Simulation summary

When cubic PbZrO3 (Pm-3m) is calculated with GGA-PBE, the ΔH_f is -2.4 eV/atom.
When Hf2CN (P4/mmm) (-2.4% equibiaxial strain in (001), other strain components zero) is calculated with revTPSS, the DOS near E_F (about ±0.2 eV) is 0.210 states/eV per atom, the mean Fermi velocity ⟨v_F⟩ is 9.274 10⁵ m/s, the energy difference ΔE with respect to the unstrained lattice is 32.74 meV/atom and the average in-plane stress (tensile positive) is -19.44 GPa.
When Ag3Bi2SbS6 (P-3m1) (pressure: 3 GPa) is calculated with HSEsol, the calculated band-gap energy is 0.6 eV.
We ran GGA-PBEsol on ScIn2AlO6 (scandium indium aluminum oxide) (R3) and found that its polycrystalline shear modulus in the Voigt-Reuss-Hill approximation is 79.72 GPa, its modulus of elasticity (Hill average) is 208.9 GPa, its elastic constant C11 is 324.2 GPa, its elastic constant C12 is 157.0 GPa and its elastic constant C13 is 114.8 GPa.
When SnGeSeTe (Amm2) (-2.25% biaxial strain in the (001) plane) is calculated with GGA-PBE, the energy difference ΔE with respect to the unstrained lattice is 12.13 meV/atom and the average in-plane stress (tensile positive) is -3.156 GPa.
When InAl2N3 (indium aluminum nitride) (Cmc21) is calculated with GLLB-SC, the calculated band-gap energy is 3.8 eV.
When Cd3PSb (Cmme) is calculated with PET-OMAD-S (machine-learned potential), the volume is 26 Å³ per atom.
We ran TPSS on Mg6Zn2Te7Se (Imm2) (-2.25% equibiaxial strain in (001)) and found that its orientationally averaged effective hole mass (harmonic average) is 0.430 m₀.
We ran B3LYP on rock-salt MgS (shear strain of +3.6% between the [001] and [110] directions) and found that its calculated E_g^dir is 5.014 eV.
We ran RPBE on WHfO4 (tungsten hafnium oxide) (Pnc2) and found that its ΔH_f is -2.4 eV/atom.
When Hf2ZrGeSe8 (R3m) is calculated with MACE-MPA-0 (machine-learned potential), the lowest ω_opt(Γ) (< 0 if imaginary) is -55.83 1/cm.
When ZrTaC2 (zirconium tantalum carbide) (P-3m1) is calculated with PET-OMat-S (machine-learned potential), the volume is 12 Å³ per atom.
When PtNiSi2 (platinum nickel silicide) (Pmc21) (+0.8% equibiaxial strain in (010)) is calculated with GGA-PBE, the volume is 14 Å³ per atom.
We ran GGA-PBEsol on Sc3In2N5 (scandium indium nitride) (I4/mmm) (+3% equibiaxial strain in (001), other strain components zero) and found that its energy difference ΔE with respect to the unstrained lattice is 27.30 meV/atom and its average in-plane stress (tensile positive) is 11.69 GPa.
We ran GGA-PBEsol on Cs2Pb2Br5I (Cmmm) (-0.8% equibiaxial strain in (010)) and found that its volume is 41 Å³ per atom.
When Mg2CdZnTe4 (magnesium cadmium zinc telluride) (P3m1) (ordered P3m1 structure with 20% unlike-atom pairs) is calculated with HSE06+D3(BJ), the calculated band-gap energy is 2.1 eV.
When ZrTiN2 (zirconium titanium nitride) (P-6m2) (input structure in space group P-6m2) is calculated with GGA-PBEsol (remark: doubtful: it includes the strain energy of another functional's geometry), the ΔH_f is -1.8 eV/atom.
When Hg2SSe (P3m1) (-2.25% equibiaxial strain in (0001)) is calculated with PET-OMat-S (machine-learned potential) (remark: without LO-TO splitting), the highest-frequency Γ mode without LO–TO splitting is 233 1/cm.
When ZrSiO4 (Cmmm) (at the lattice parameters of GeSiO4) is calculated with GLLB-SC, the calculated E_g^dir is 3.922 eV.
When Al2B3N4P (R3m) is calculated with r²SCAN+rVV10, the volume is 9 Å³ per atom.
When alpha-ZrSi is calculated with LAK, the DOS near E_F (about ±0.2 eV) is 0.229 states/eV per atom.
When SiO2 (amorphous) is measured, the electron mass is 0.5 m_e (film, tunnelling effective mass, thermally grown thin oxide, Fowler-Nordheim tunnelling). We ran PBE+D3(BJ) on low quartz (SiO2) (pressure: 20 GPa) and found that its electron band mass is 0.46 m₀.
When TaNiAl2 (I4/mmm) (at 3 GPa) is calculated with GGA-PBEsol, the a-axis length is 3.829 Å, the unit cell dimension c is 7.748 Å, the ρ_calc is 8.582 g/cc, the mean nearest-neighbor separation is 2.708 Å, the shortest Ni nearest-neighbour distance is 2.708 Å and the distance from nickel to the furthest atom in its first coordination sphere is 2.724 Å.
When Cu2GaAlO4 (P-3m1) (+2.4% biaxial strain in the (0001) plane) is calculated with GGA-PBEsol (remark: without LO-TO splitting), the highest-frequency Γ mode without LO–TO splitting is 764 1/cm.
We ran DFT-LDA on TaCoW2 intermetallic (F-43m) (remark: not the ground state; doubtful: it includes the strain energy of another functional's geometry) and found that its ΔH_f is 0.1 eV/atom.
When CuIn (R-3m) is calculated with PBE+SOC, the DOS near E_F (about ±0.2 eV) is 0.371 states/eV per atom and the mean Fermi velocity ⟨v_F⟩ is 11.86 10⁵ m/s.
Experimentally, GaP (F-43m) has a band gap of 2.26 eV (approximate). When GaP (gallium phosphide) (R-3m) is calculated with WC, the calculated band-gap energy is 0.7 eV.
When NaMnMo2O8 (C2/c) is calculated with PBE+U, the volume is 12 Å³ per atom.
In the lab, In0.25Ga0.75N (alloy, wurtzite, P63mc) shows a band gap of 2.71 eV (film, spectroscopic ellipsometry). We ran PBE0@PBE on Ga3InN4 (P3m1) and found that its calculated band-gap energy is 2.5 eV.
As measured, Pb (P63/mmc) has a volume of 29.31 Å³/atom (diffraction). We ran r2SCAN meta-GGA on hcp Pb and found that its volume is 31 Å³ per atom.
When BiNiO3 (bismuth nickel oxide) (R3c) (FM ordering) is calculated with r2SCAN meta-GGA (remark: doubtful), the net magnetic moment μ is 0.2 μB per atom.
When In2GaAlN4 (indium gallium aluminum nitride) (P3m1) (ordered P3m1 structure with 40% unlike-atom pairs) is calculated with GGA-PBE, the a-axis length is 3.367 Å, the unit cell dimension c is 11.06 Å, the ρ_calc is 5.846 g/cc and the mean nearest-neighbor separation is 1.992 Å.